DFT results

[rev-vdW-DF2] Si6GeC2Sn3 (space group Cm) (remark: doubtful): near-Fermi-level density of states (DOS, window half-width ≈ 0.4 eV) = 0.315 states/eV per atom
[DFT-r2SCAN] ThCd3 (space group P63/mmc): V/N = 24.8 Å³ per atom
[DFT-PBEsol] trigonal Cr5P4I4 (space group P3m1), sulfur-on-iodine substitution (S_I) (3-fold site), 1 out of 8: near-Fermi-level density of states (DOS, window half-width ≈ 0.4 eV) = 0.376 states/eV per atom, degree of spin polarisation around E_F = 32.89 %, net spin magnetisation per cell = 24.44 μB, maximum local spin moment = 2.408 μB
[DFT-PBEsol] NbMo (space group R-3m): near-Fermi-level density of states (DOS, window half-width ≈ 0.4 eV) = 0.664 states/eV per atom
[DFT-PBEsol] monoclinic GeSi2O6 (space group C2): lattice parameter along the a axis = 8.657 Å, lattice parameter b = 4.921 Å, length of lattice vector c = 5.505 Å, ∠(a, c) of the conventional cell = 90.64 deg
[DFT (LDA)] Hf-W-Ni compound HfWNi4, (100) slab, thickness ≈ 8 Å, indexed as {001} in the underlying tetragonal cell, Fe substituted for the outermost Ni: near-Fermi-level density of states (DOS, window half-width ≈ 0.2 eV) = 1.139 states/eV per atom, degree of spin polarisation around E_F = -25.52 %, maximum local spin moment = 1.818 μB
[PET-MAD-S 1.6+D3(BJ) (machine-learned potential)] Sb2SSeTe (space group R3m): lowest zone-centre optic mode frequency (negative when imaginary) = 59.83 cm^-1
[DFT-PBEsol] cotunnite-type thorium disulfide: lattice parameter along the a axis = 7.192 Å, lattice parameter b = 4.224 Å, length of lattice vector c = 8.554 Å, density = 7.570 g/cm3, average distance from each atom to its closest neighbor = 2.824 Å, min. internuclear distance = 2.773 Å [observed: a = 7.263, b = 4.267, c = 8.617 Å (diffraction, on the paper's own axes), density 7.3 g/cm³ (pycnometry)]
[PET-MAD-S 1.6 (machine-learned potential)] PtCuAl4 (space group P4/mmm), (101) surface, 10.1 Å film: γ_surf = 1.23 J m-2
[DFT-PBEsol] trigonal indium gallium phosphide (InGaP2) (space group P3m1), (11-20) surface, 4.0 Å thick layer: average distance from each atom to its closest neighbor = 2.340 Å, height difference between the highest and lowest nuclei in the film = 2.628 Å, min. internuclear distance = 2.290 Å
[DFT-PBEsol] boron arsenide (BAs), (110) slab, ~14 Å thick, outermost As replaced by N: VBM depth below vacuum = 4.74 eV
[DFT-PBEsol] rhombohedral beryllium cobalt gallium germanide (Be2Co4GaGe) (space group R-3m), (11-20) surface, 5.8 Å thick layer: γ_surf = 2.38 J m-2
[r²SCAN+rVV10] SrPt2 (space group Fd-3m) (remark: doubtful: it includes the strain energy of another functional's geometry): ΔH_f = -0.94 eV per atom
[DFT-PBEsol] hexagonal sodium strontium arsenide (NaSrAs) (space group P-62m), (10-10) surface, 13.5 Å thick layer: γ_surf = 0.72 J m-2
[DFT-r2SCAN] tetragonal vanadium cobalt nickel silicide (V2CoNiSi2) (space group P-4m2), chromium-on-vanadium substitution (Cr_V), 1 out of 8: near-Fermi-level density of states (DOS, window half-width ≈ 0.4 eV) = 0.484 states/eV per atom, degree of spin polarisation around E_F = 63.43 %, net spin magnetisation per cell = 4.954 μB, maximum local spin moment = 3.092 μB
[PET-OMAD-S (machine-learned potential)] CsRb3 (space group Fm-3m), K substituting for Cs, 1 in 8: substitutional energy = 0.04 eV